Formula	Space group	experiment	Functional	Volume [Å³ per atom]
K2CoPdF6	R-3	-	r²SCAN+U	14.4
tetragonal PdPr2BaO5	P4/mbm, no. 127	volume 15.03 Å³/atom (diffraction)	DFT (PBE)	15.7
hexagonal GaP3O9	P-6c2, no. 188	-	r2SCAN meta-GGA	13.4
orthorhombic Ga2Os2Ca3Si4	Immm, no. 71	-	r2SCAN meta-GGA	19.3